formula & space group & system & expt. & theory & remark & result \\
\hline
L12 CrPt3 & Pm-3m & - & - & vdW-DF-cx & doubtful: it includes the strain energy of another functional's geometry & formation energy from the elements -0.23 eV atom⁻¹ \\
Ca3Mg4 & P6_3/m & (0001) surface plane, t_film = 8.2 Å & - & rMS-RPBEl & doubtful: it includes the strain energy of another functional's geometry & surface energy per unit area 0.50 J m⁻² \\
AlB2P2As & C2 & (100) surface plane, t_film = 5.1 Å & - & vdW-DF3-opt1 & - & E_vac − E_CBM 5.03 eV \\
rhombohedral BaBiO3 & R-3 & Au substituting for Bi (site 2 of 2), 1 in 6 & - & r2SCAN & - & cell parameter a 6.130 Å; unit-cell parameter c 14.89 Å; average bond length at the dopant site (6 nearest neighbors) 2.061 Å; relative change in mean atomic volume -2.578 % \\
In3GaN4 & P-4m2 & neutral nitrogen self-interstitial, 32-atom supercell, referenced to the pure elements & - & PET-OMat-S (machine-learned potential) & - & ΔEf 3.28 eV \\
β-zinc diphosphide & P2_1/c & chlorine dopant on a phosphorus site (site 3 of 4), substituted fraction x = 1/16 & undoped ZnP2 (P21/c): band gap 1.6 eV (a direct gap, at an unstated temperature, from exciton absorption spectra) & HSE06 & - & theoretical largest Eg near the Fermi energy 1.563 eV; theoretical energy separation between the highest filled and lowest empty states 1.563 eV \\
TiCuGeSi & P4/nmm & (100) surface, 9.0 Å film & - & PBEsol & - & vacuum work function 4.61 eV \\
Ba2LaNbO6 & C2/m & calcium dopant on a barium site, substituted fraction x = 1/6 & - & SevenNet-0 (machine-learned potential) & - & substitution energy E_sub 0.32 eV \\
Y2VPO8 & I-4m2 & antimony dopant on a phosphorus site, substituted fraction x = 1/4 & - & PBEsol & - & substitution energy E_sub 5.17 eV \\
La3Al3Ga2SnO14 & P321 & - & - & MACE-MPA-0 (machine-learned potential) & - & bulk modulus B0 126 GPa \\
SrSiO3 & Pm-3m & Mo substituting for Si, 1 in 8 & - & r2SCAN+D3(BJ)-ATM & doubtful: differences from other cells or methods may come from unequal k-meshes, smearings or other settings & max. atomic spin moment ms 1.217 μB \\
HgSnS & P3m1 & (11-20) surface, 5.9 Å film & - & LDA & - & E_vac − E_VBM 5.13 eV \\
Mg2Ga2Al3 & C2/m & (100) surface plane, t_film = 9.4 Å & - & LDA & doubtful: it includes the strain energy of another functional's geometry & surface energy per unit area 0.79 J m⁻² \\
MgCdZnSeS2 & C2 & - & - & HSE06 & doubtful: it includes the strain energy of another functional's geometry & MgCdZnS3–MgCdZnSe3 mixing energy (Imm2 endmembers as reference) 1.372 meV atom⁻¹ \\
cubic BaMoO3 & - & selenium dopant on a molybdenum site, with 25% selenium & - & LDA & doubtful: the average over energy may be far from the value at the Fermi level itself, and can even change the other way & DOS near EF (about ±0.4 eV) 0.339 states/eV per atom \\
Hg2InSe & C2/m & - & - & PET-MAD-S 1.6+D3(BJ) (machine-learned potential) & - & atomic volume 27.7 Å³ per atom \\
CaFAt & P4/nmm & nanosheet, 2 monolayers & - & r2SCAN+D3(BJ) & - & E_vac − E_VBM 6.01 eV \\
SrFe2OSe2 & Pmmn & calcium dopant on a strontium site, substituted fraction x = 1/4 & - & PBEsol & not the ground state & substitution energy E_sub 0.07 eV \\
HfSeTe & P1 & neutral vacancy on the hafnium sublattice (site 1 of 5), 30 atoms/cell & - & HSE06+D3(BJ) & - & DOS near EF (about ±0.4 eV) 0.228 states/eV per atom \\
CaGa4O7 & C2/c & vanadium dopant on a gallium site (site 2 of 2), substituted fraction x = 1/8 & - & r2SCAN & - & theoretical energy separation between the highest filled and lowest empty states 0.623 eV \\
ScTe4 & - & film, in (100) orientation,, thickness t ≈ 13 Å & - & LDA+SOC & - & E_vac − E_CBM 4.99 eV \\
Zr3GeSi & C2/m & neutral vacancy on the zirconium sublattice (next to 2 Ge and 2 Si), 30 atoms/cell & - & r2SCAN+SOC & - & DOS near EF (about ±0.4 eV) 0.649 states/eV per atom \\
Y2GaSi2 & Immm & (100) surface plane, t_film = 6.0 Å & - & PBEsol & - & surface energy per unit area 1.48 J m⁻² \\
Rb10CuAuO4Te2 & I4/mmm & - & - & PBEsol+D3(BJ) & - & formation energy from the elements -1.07 eV atom⁻¹ \\